Computed values

| Formula | Space group | Case | Theory | Remark | Result | lab value |
|---|---|---|---|---|---|---|
| B1 AgCl | - | - | PBE | - | formation energy -0.45 eV/atom | formation enthalpy -127.1 kJ/mol (chlorargyrite, 298.15 K) |
| Heusler AlNi2Hf | - | - | LDA | - | formation energy -0.67 eV/atom | formation enthalpy -0.6032 eV/atom (high-temperature direct synthesis calorimetry) |
| wurtzite GeC | - | +2% biaxial strain in the (0001) plane | GFN1-xTB (tight binding) | - | volume 12.9 Å³/atom | - |
| 2H-SiC | P63mc, #186 | - | PBEsol | without LO-TO splitting | highest zone-center phonon 826 cm-1 | SiC (3-layer polytype, F-43m): highest zone-centre phonon 795 cm⁻¹ (Raman) |
| BaCO3 | R3m, #160 | +4.5% uniaxial strain along [0001], other dimensions held | HSE06@PBE | - | calculated band gap 6.28 eV | - |
| zinc-blende ZnS | F-43m | +1.5% uniaxial strain along [111] | PBEsol on HSE06 bands + SOC | - | electron mobility at 300 K (mean over directions) 447.3 cm²/(V s); electron mobility at 300 K (along the stress) 466.1 cm²/(V s); electron mobility at 300 K (across the stress, on average) 438.0 cm²/(V s); hole mobility at 300 K (mean over directions) 51.10 cm²/(V s); hole mobility at 300 K (along the stress) 28.30 cm²/(V s); hole mobility at 300 K (across the stress, on average) 62.51 cm²/(V s) | unstrained ZnS (cubic, F-43m): electron mobility 165 cm²/(V s) (300 K), hole mobility 0.001 m²/(V s) (298 K) |
| GaAl2As3 | P3m1 | - | PET-OMAD-S (machine-learned potential) | without LO-TO splitting | highest zone-center phonon 363 cm-1 | - |
| LaBr3 | P63/m, #176 | on the lattice of LaCl3 | PBEsol | - | bulk modulus 66 GPa | - |
| fcc Ag | - | -2% biaxial strain in the (001) plane | EAM (force field) | - | energy relative to the unstrained cell 4.557 meV/atom; mean in-plane stress, positive in tension -2.275 GPa | - |
| w-BN | P63mc, #186 | +0.8% biaxial strain in the (11-20) plane | mBJ | - | hole mass (harmonic mean over directions) 0.709 m_e | - |
| ScInN2 | R3m | - | PBEsol | without LO-TO splitting | highest zone-center phonon 587 cm-1 | - |
| MoHfSi | P3m1, #156 | - | r2SCAN | - | volume 17.7 Å³/atom | - |
| fluorite-type Sn2Pt | Fm-3m, #225 | -3% uniaxial strain along [111] | PBEsol | - | resistivity at 300 K 11.9 μΩ cm | - |
| rocksalt NaF | Fm-3m, #225 | -1% uniaxial strain along [111] | PBEsol | - | volume 12.5 Å³/atom | unstrained NaF (Fm-3m): volume 12.44 Å³/atom (303 K, diffraction) |
| GaAl2P3 | I-4m2 | - | optB88-vdW | - | volume 20.9 Å³/atom | - |
| B1 ScN | - | at 3 GPa | PET-OMAD-S (machine-learned potential) | - | volume 11.0 Å³/atom | ScN (Fm-3m) at ambient pressure: volume 11.39 Å³/atom (diffraction) |
| WAlCAs | P3m1, #156 | - | PBEsol | - | elastic Debye temperature 314.0 K | - |
| ordered Ga0.5Al0.5N | P3m1, #156 | +1.2% biaxial strain in the (0001) plane | PBEsol | - | bulk modulus 182 GPa | - |
| Cu | Fm-3m | +1.6% biaxial strain in the (001) plane, other dimensions held | MACE-MPA-0 (machine-learned potential) | - | energy relative to the unstrained cell 5.094 meV/atom; mean in-plane stress, positive in tension 4.083 GPa | - |
| LaVO4 | I41/amd | on the lattice of LuVO4 | r2SCAN | - | calculated smallest direct gap 3.688 eV | - |
| YScN2 | R3m, #160 | - | PBE | - | calculated smallest direct gap 2.239 eV | - |
| NaNCO | R3m | - | LAK | - | formation energy -1.13 eV/atom | formation enthalpy -1.05 eV/atom (298.15 K, critically evaluated thermochemical data) |
| rocksalt SrS | Fm-3m, #225 | +2.4% biaxial strain in the (001) plane | PBE | - | calculated smallest direct gap 2.942 eV | unstrained SrS (NaCl structure, Fm-3m): smallest direct gap 4.83 eV (2 K, at X) |
| AlAg | I41/amd, #141 | - | LDA | - | volume 15.8 Å³/atom | AlAg (R-3m): volume 17.18 Å³/atom (diffraction) |